Task: estimate the r2SCAN result for Fe8Mn (I4/mmm, No. 139).
Answer: density of states within about 0.2 eV of the Fermi level 0.490 states/eV per atom, spin polarisation near the Fermi level 5.64 % and largest spin moment on one atom 2.530 μB

Q: What does HSE06+D3 give for PSi (R3m, No. 160)?
A: The volume is 21 Å³ per atom.
In the lab, PSi (Cmc21) shows a volume of 20.64 Å³/atom (293 K, diffraction).

Task: estimate the r2SCAN result for Pd substituting for Sb in famatinite Cu3SbS4 (I-42m) (1 in 4).
Answer: lattice constant a 5.349 Å, lattice constant c 10.61 Å, mean distance from the doped site to its 4 nearest neighbours 2.330 Å and change in volume per atom -2.035 %

Q: What does r2SCAN+SOC give for As6Sc5Ti (010) (C2/m, No. 12) (17.0 Å thick)?
A: The work function is 3.8 eV.

Task: estimate the r2SCAN+rVV10 result for AsF5Ge (P1, No. 1) (remark: doubtful: two programs disagree under rev-vdW-DF2).
Answer: lattice constant a 4.784 Å

Q: What does SOGGA give for As2BaNiV (I-4m2, No. 119)?
A: The density of states within about 0.4 eV of the Fermi level is 0.584 states/eV per atom, the spin polarisation near the Fermi level is 40.63 % and the largest spin moment on one atom is 1.159 μB.

Q: What does r2SCAN give for BiInN2Sc4 (11-20) (P-6m2, No. 187) (6.6 Å thick)?
A: The calculated band gap is 0.0 eV.

Q: What does LDA give for a neutral Mo vacancy (next to 6 Te) in WMoS2SeTe (P3m1) (36-atom cell, from the pure elements) (remark: doubtful: it includes the strain energy of another functional's geometry)?
A: The formation energy is 2.6 eV.